Simulation summary

* TaNb6N7 (R-3): r2SCAN meta-GGA enthalpy of formation -1.1 eV/atom
* Li2GeTeO6 (R3), -0.5% biaxial strain in the (11-20) plane: GLLB-SC calculated band gap Eg 3.5 eV [observed: unstrained Li2GeTeO6 (R3): band gap 4.65 eV (powder, diffuse reflectance)]
* orthorhombic MnFePdNi5 (Immm, orthorhombic), -1.2% biaxial strain in the (010) plane: GGA-PBEsol net magnetization 1.2 μB/atom
* trigonal ordered Mo0.5W0.5S0.5Se1.5 (P3m1, trigonal), +1.5% uniaxial strain along [0001]: B3LYP calculated band gap Eg 1.7 eV